Calculated properties

The point defect C_N (site 2 of 4) in monoclinic GeSi2N4 (Cc, no. 9) (12.5% C-doped) was studied in PBEsol, where its calculated largest gap near E_F equals 1.766 eV and its calculated energy separation between the highest filled and lowest empty states equals 0.000 eV.

byströmite (magnesium antimonate) was studied in HSE06, where its calculated largest gap near E_F equals 3.203 eV and its calculated energy separation between the highest filled and lowest empty states equals 3.203 eV. As measured, it has an optical gap of 4.05 eV (the middle of three measurements from 3.86 to 4.3 eV, at an unstated temperature).

Within PBEsol, cubic cesium iodide (CsI) (Fm-3m, no. 225) is found to have a calculated largest gap near E_F of 3.908 eV and a calculated energy separation between the highest filled and lowest empty states of 3.908 eV. Experiment gives CsI (Pm-3m) a band gap of 6.1 eV (300 K, Tl-activated scintillator).

monoclinic ordered In0.5Ga1.5O3 (Cm, no. 8) was studied in PBE, where its calculated largest gap near E_F equals 1.673 eV and its calculated energy separation between the highest filled and lowest empty states equals 1.673 eV. Measurements on In0.5Ga1.5O3 (alloy, monoclinic beta-Ga2O3 type (dominant), C2/m) find a band gap of 4.55 eV (film).

monoclinic ordered Ga0.5Al0.5As (Cm, no. 8) (biaxial ε_∥ = -0.8% in (100) ({0001} in hexagonal indices)) was studied in LDA, where its calculated largest gap near E_F equals 0.845 eV and its calculated energy separation between the highest filled and lowest empty states equals 0.845 eV.

The neutral point defect V_B in rhombohedral CsBe2BO3F2 (R32, no. 155) (supercell of 36 atoms) was studied in B3LYP, where its calculated largest gap near E_F equals 4.536 eV, its calculated energy separation between the highest filled and lowest empty states equals 0.000 eV, its total magnetization of the cell equals 3 Bohr magnetons and its largest local spin magnetic moment μ_spin equals 0.776 Bohr magnetons. Experimentally, undoped CsBe2BO3F2 (R32) has an optical gap of 8.23 eV (UV absorption edge).

Within PBE+D3(BJ), the point defect O_N (next to 3 Ge) in tetragonal ordered Ge2.5Si0.5N4 (I-4, no. 82) (on 1 of 16 sublattice sites) is found to have a calculated largest gap near E_F of 1.486 eV and a calculated energy separation between the highest filled and lowest empty states of 0.000 eV.

orthorhombic antimony sulfoiodide (SbSI) (Pnma, no. 62) was studied in PBE+D3, where its calculated largest gap near E_F equals 1.565 eV and its calculated energy separation between the highest filled and lowest empty states equals 1.565 eV. Measurements on it find an optical gap of 1.95 eV (paraelectric, 300 K, optical absorption edge).

monoclinic ordered GeS0.25Se0.75 (Pm, no. 6) was studied in r²SCAN+rVV10, where its calculated largest gap near E_F equals 1.133 eV and its calculated energy separation between the highest filled and lowest empty states equals 1.133 eV. When GeS0.25Se0.75 (alloy, Pnma) is measured, the band gap is 1.27 eV (nanostructure, diffuse reflectance).

cubic Ba2ZrTiO6 (Fm-3m, no. 225) was studied in r2SCAN, where its calculated largest gap near E_F equals 2.700 eV and its calculated energy separation between the highest filled and lowest empty states equals 2.700 eV. In experiments on Ba2ZrTiO6 (alloy, Pm-3m), the band gap is 3.3 eV (diffuse reflectance).

Within PBE, the neutral point defect Nb_Ta in orthorhombic TaNbO5 (Pmc2_1, no. 26) (supercell of 28 atoms) is found to have a calculated largest gap near E_F of 2.646 eV and a calculated energy separation between the highest filled and lowest empty states of 2.646 eV.

Within r2SCAN, the point defect Te_Sb (site 1 of 5) in monoclinic ordered Ga0.8Al0.2Sb (Cm, no. 8) (on 1 of 15 sublattice sites) is found to have a calculated largest gap near E_F of 0.401 eV and a calculated energy separation between the highest filled and lowest empty states of 0.000 eV. In the lab, Ga0.8Al0.2Sb (alloy, F-43m) shows a band gap of 0.94 eV (300 K, cast ingot, p-type 8.6e17 to 2.8e18 cm-3, optical).

Within rev-vdW-DF2, rhombohedral Zn3GeO4 (R3m, no. 160) is found to have a calculated largest gap near E_F of 0.248 eV and a calculated energy separation between the highest filled and lowest empty states of 0.248 eV.

Within PBE, the neutral point defect Ga_Y in monoclinic YIn2GaN4 (Cm, no. 8) (supercell of 32 atoms) is found to have a calculated largest gap near E_F of 0.375 eV and a calculated energy separation between the highest filled and lowest empty states of 0.375 eV.

Within rev-vdW-DF2, the point defect Cl_Se in rhombohedral PbSnSeTe (R3m, no. 160) (14.3% Cl-doped) is found to have a calculated largest gap near E_F of 0.389 eV and a calculated energy separation between the highest filled and lowest empty states of 0.000 eV.

The neutral point defect V_Zn in defect chalcopyrite zinc indium selenide (-1% biaxial strain in the (001) plane, 35-atom supercell) was studied in HSE06, where its calculated largest gap near E_F equals 1.350 eV, its calculated energy separation between the highest filled and lowest empty states equals 0.080 eV and its largest local spin magnetic moment μ_spin equals 0.230 Bohr magnetons. Measurements on undoped ZnIn2Se4 (defect chalcopyrite, I-4) find a band gap of 1.82 eV (photoelectric).

Within PBE, the point defect Li_Cd in trigonal ordered Cd0.125Zn0.875S (P3m1, no. 156) (on 1 of 4 sublattice sites) (remark: doubtful: the moment doesn't fit the electron count, so bands are partly filled on this k-mesh) is found to have a calculated largest gap near E_F of 1.786 eV and a calculated energy separation between the highest filled and lowest empty states of 0.000 eV.

tetragonal InAl2P3 (I-4m2, no. 119) was studied in PBE+D3(BJ), where its calculated largest gap near E_F equals 1.594 eV and its calculated energy separation between the highest filled and lowest empty states equals 1.594 eV.

Within r²SCAN+D3(BJ)-ATM, the neutral point defect Mg_Zn (site 1 of 4) in monoclinic ordered Mg0.375Zn0.625O (Cm, no. 8) (supercell of 32 atoms) is found to have a calculated largest gap near E_F of 2.272 eV and a calculated energy separation between the highest filled and lowest empty states of 2.272 eV.

Within HSE06@PBE, a neutral Cl vacancy in beta-MgCl2 (P-3m1) (under +1% of biaxial strain in the (0001) plane, 27-atom cell) is found to have a calculated largest gap near E_F of 3.842 eV, a calculated energy separation between the highest filled and lowest empty states of 1.450 eV, a total magnetization of the cell of 1 Bohr magnetons and a largest local spin magnetic moment μ_spin of 0.033 Bohr magnetons. In experiments on undoped MgCl2 (R-3m), the band gap is 7.5 eV (estimated from Cl K X-ray emission and absorption spectra).

Within B3LYP+D3(BJ), the neutral point defect In_Sc (site 2 of 2) in orthorhombic ordered Sc0.6In0.4N (Immm, no. 71) (supercell of 30 atoms) is found to have a calculated largest gap near E_F of 2.933 eV and a calculated energy separation between the highest filled and lowest empty states of 2.933 eV.

Within PBE, a neutral Sn vacancy in Sn2GeSiO8 (Cmmm) (24-atom cell) (remark: doubtful: the moment doesn't fit the electron count, so bands are partly filled on this k-mesh) is found to have a calculated largest gap near E_F of 1.277 eV and a calculated energy separation between the highest filled and lowest empty states of 0.000 eV.

The point defect C_N in c-hafnium(IV) nitride (on 1 of 16 sublattice sites) was studied in r2SCAN, where its calculated largest gap near E_F equals 1.111 eV and its calculated energy separation between the highest filled and lowest empty states equals 0.000 eV. Experimentally, undoped Hf3N4 (cubic (c-Hf3N4), I-43d) has a band gap of 1.8 eV.

Within HSE06, rhombohedral AsSbSTe2 (R3m, no. 160) (remark: doubtful: the k-points may have missed a band edge, or a crossing of bands) is found to have a calculated largest gap near E_F of 0.394 eV and a calculated energy separation between the highest filled and lowest empty states of 0.394 eV.